evGW0@r2SCAN gives RbAuC2 in P4/mmm, tetragonal a calculated energy gap of 3.88 eV.
HISS predicts that Cs3Rb2CuSb2 in R-3m, rhombohedral (+3% shear strain between [0001] and [11-20]) has a calculated energy gap of 1.81 eV.
DFT (LDA) predicts that SrPbAlNbO6 in F-43m, cubic has a calculated energy gap of 3.03 eV.
hybrid DFT (HSE06) predicts that Fe3Ir in Pm-3n, cubic has a calculated energy gap of 0.00 eV.
When CuInSe2 (I-42d) at ambient pressure is measured, the band gap is 1.03 eV. MS0 gives chalcopyrite CuInSe2 in I-42d (at 4 GPa) (remark: doubtful: the gap is so narrow that the bands may be crossed or inverted) a calculated energy gap of 0.05 eV.
hybrid DFT (HSE06) gives AgAl7 in C2/m (on the lattice of CuAl7) a calculated energy gap of 0.00 eV.
Measurements on unstrained Au3Cu (ordered L1_2, Pm-3m) find a band gap of 0 eV (metallic, no gap). hybrid DFT (HSE06) predicts that L12 Au3Cu (+3.6% shear strain between [110] and [001]) has a calculated energy gap of 0.00 eV.
hybrid DFT (HSE06) gives HfAlSi in P-62m a calculated energy gap of 0.00 eV.
HISS predicts that RuSn2 in I4/mcm, tetragonal (+1% biaxial strain in the (110) plane) has a calculated energy gap of 0.00 eV.
DFT (PBEsol) gives AuAg in Fd-3m, cubic a calculated energy gap of 0.00 eV.
In the lab, GaAl2N3 (alloy, P63mc) shows a band gap of 4.87 eV (film, optical transmittance and reflectance). PBEsol+D3(BJ) gives GaAl2N3 in Imm2 (at 20 GPa) a calculated energy gap of 3.24 eV.
r2SCAN50 predicts that SiGe3O8 in P-4, tetragonal (+2.4% biaxial strain in the (001) plane, other dimensions held) has a calculated energy gap of 10.03 eV.
DFT (PBEsol) predicts that WRu2Ag in Cmcm, orthorhombic (on the lattice of WRu2Ir) has a calculated energy gap of 0.00 eV.
hybrid DFT (HSE06) predicts that Mn2OsAl3 in P4/mmm, tetragonal has a calculated energy gap of 0.00 eV.
v2-sregTM gives Cu2SiS2Se in Imm2, orthorhombic a calculated energy gap of 0.42 eV.
r2SCAN+D3(BJ) predicts that Sn3S4Se2 in C2/m, monoclinic has a calculated energy gap of 1.20 eV.
hybrid DFT (HSE06) predicts that Ti6AlInN2 in Fm-3m, cubic has a calculated energy gap of 0.00 eV.
DFT (PBEsol) predicts that Sb2OSe2 in Cmc21, orthorhombic has a calculated energy gap of 0.34 eV.
Measurements on SnO2 (phase not stated) find a band gap of 3.6 eV (bulk, approximate). HISS predicts that tin(IV) oxide (SnO2) in Pbca, orthorhombic has a calculated energy gap of 4.20 eV.
DFT (PBEsol) gives Pt2IrGe in Fmmm, orthorhombic a calculated energy gap of 0.00 eV.
DFT (r2SCAN) gives GeSiO4 in I41md (+1% uniaxial strain along [110]) a calculated energy gap of 3.99 eV.
r2SCAN+SOC gives Zr4PdAg3 in P4/mmm, tetragonal a calculated energy gap of 0.00 eV.
hybrid DFT (HSE06) gives 9R perovskite barium metasilicate (+1.2% biaxial strain in the (11-20) plane) a calculated energy gap of 5.14 eV.
HSE12s gives Sr3FeCu2O6 in C2/m, monoclinic (on the lattice of Ca3FeCu2O6) (remark: doubtful) a calculated energy gap of 0.99 eV.
hybrid DFT (HSE06) predicts that SrCO3 in R3m has a calculated energy gap of 6.26 eV.
hybrid DFT (HSE06) gives Ir3Au in Cmmm, orthorhombic a calculated energy gap of 0.00 eV.
TASK predicts that GaAlN2 in R-3m, rhombohedral (at 6 GPa) has a calculated energy gap of 3.68 eV.
hybrid DFT (HSE06) predicts that Ga6As5Sb in Pmm2, orthorhombic has a calculated energy gap of 0.97 eV.
optB86b-vdW predicts that BTe in Fmm2, orthorhombic has a calculated energy gap of 1.34 eV.
Measurements on Cu2CdGeS4 (orthorhombic, Pmn21) find a band gap of 2.05 eV. hybrid DFT (HSE06) gives kesterite Cu2CdGeS4 in I-4 a calculated energy gap of 1.76 eV.
N12 predicts that RhCuAg4 in Pmmm, orthorhombic has a calculated energy gap of 0.00 eV.
hybrid DFT (HSE06) gives NbV2In3 in C2/m, monoclinic a calculated energy gap of 0.00 eV.